DFT results

## rock-salt YN, structure from r2SCAN relaxation
QSGW results
computed lowest direct bandgap: 2.22 eV
measured: smallest direct gap = 1.45 eV (powder, optical absorption edge)